DFT results

| Compound | Space group | System | Method | Remark | Calculated smallest valence-to-conduction band separation at the same k-point [eV] | experiment |
|---|---|---|---|---|---|---|
| ZnCs₂Ge₃S₈ | P2₁/c, No. 14 | - | B3LYP | it relaxed far from the starting structure | 3.66 | - |
| ZnCs₂Ge₃Se₈ | P2₁2₁2₁, No. 19 | - | r2SCAN0 | - | 3.37 | band gap = 2.31 eV (orthorhombic) |
| beta-cadmium tellurite | Pnma, No. 62 | - | PBE | - | 2.67 | - |
| BaDy2CuO5 | Pnma | - | HSE06 | 4f levels left out | 3.77 | - |
| Li2Mo2O5(SeO3)2 | Pmn21 | on the r2SCAN structure | B3LYP | - | 4.10 | - |
| zinc orthosilicate (Zn₂SiO₄) | R3̄, No. 148 | - | HSE06 | - | 4.78 | band gap = 5.4 eV (willemite) |
| zinc monoarsenide (ZnAs) | Pbca, No. 61 | - | r2SCANh | - | 1.50 | - |
| α-divanadium pentoxide | Pmmn, No. 59 | - | r2SCAN+D3 | - | 2.40 | smallest direct gap = 2.3 eV (powder, diffuse reflectance) |
| lithium iodate (LiIO₃) | P6₃, No. 173 | - | r2SCANh | - | 5.27 | - |
| α-SnS | Pnma | - | HSE06, corrected for spin-orbit coupling | - | 1.63 | smallest direct gap = 1.3 eV (alpha-SnS, orthorhombic Pnma, single crystal, 300 K, spectroscopic ellipsometry) |
| forsterite (dimagnesium silicate) | Pnma, No. 62 | geometry optimized with r2SCAN | LC-ωPBE | - | 12.38 | band gap = 8.7 eV (forsterite, 300 K, normal-incidence specular reflectance) |
| Ca₁₀Ge₁₆B₆O₅₁ | Pba2, No. 32 | - | HSE06 | - | 5.05 | - |
| Rb₂In₂Te₆O₁₆ | P1̄, No. 2 | geometry optimized with r2SCAN | QSGW | - | 6.36 | - |
| Cs2AgBiCl6 double perovskite | Fm-3m | on the r2SCAN+rVV10 structure | DD-RSH-CAM with spin-orbit coupling | - | 4.07 | - |
| melilite-type distrontium magnesium disilicate | - | - | optB86b-vdW | - | 4.87 | - |
| calcium diiodide (CaI₂) | P3̄m1, No. 164 | - | r2SCAN+rVV10 | - | 4.68 | - |
| CsSbS₂ | P2₁/c, No. 14 | after r2SCAN+rVV10 structural relaxation | G0W0 from HSE06 | - | 3.46 | - |
| jalpaite (CuAg₃S₂) | - | - | RPBE | - | 0.28 | band gap = 1.05 eV (room-temperature tetragonal, powder, 300 K, diffuse reflectance) |
| SmBiW2O9 | Pnma | - | r2SCAN0 | 4f levels left out | 5.62 | - |
| cadmium monoantimonide (CdSb) | Pbca, No. 61 | - | r2SCAN+D4 | - | 0.59 | - |
| delta-diyttrium trisulfide | P2₁/m, No. 11 | - | HSE06+D3 | - | 2.27 | band gap = 2.58 eV (monoclinic) |
| CuNd₂BaO₅ | P4/mbm, No. 127 | - | HSE06+D3 | 4f levels left out | 3.85 | - |
| Bi₂Cs₃I₆Cl₃ | P3̄m1, No. 164 | - | BLYP | it relaxed far from the starting structure | 2.19 | band gap = 2.07 eV |
| In₂Na₂GeS₆ | Cc, No. 9 | - | PBEsol | - | 2.26 | band gap = 3.17 eV (powder, 298 K, UV-vis diffuse reflectance) |
| half-Heusler zirconium nickel stannide | - | geometry optimized with r2SCAN | LC-ωPBE | - | 5.35 | smallest direct gap = 1.0 eV (half-Heusler, single crystal, optical reflectivity with Kramers-Kronig analysis) |
| cubic trisilicon tetranitride | - | geometry optimized with r2SCAN | an optimally tuned hybrid | - | 5.44 | band gap = 4.8 eV (c (cubic)) |
| cubic rubidium hexabromostannate(IV) | - | after r2SCAN+rVV10 structural relaxation | HISS | - | 2.68 | - |
| chalcopyrite cadmium tin diarsenide | - | single point on the HSE06 geometry | QSGW | - | 0.27 | band gap = 0.26 eV (chalcopyrite, 298 K) |
| indium trihydroxide (In(OH)₃) | R3̄, No. 148 | geometry optimized with r2SCAN | QSGW | - | 7.31 | In(OH)3 (Im-3): band gap = 5.17 eV |
| α-BiB3O6 | C2 | - | RPBE | it relaxed far from the starting structure | 4.20 | - |
| Ba₃P₃O₁₀Cl | Pca2₁, No. 29 | - | optB88-vdW | - | 5.29 | - |
| Cd₂SrSb₂ | P3̄m1, No. 164 | - | HSE06+D3 | - | 0.80 | - |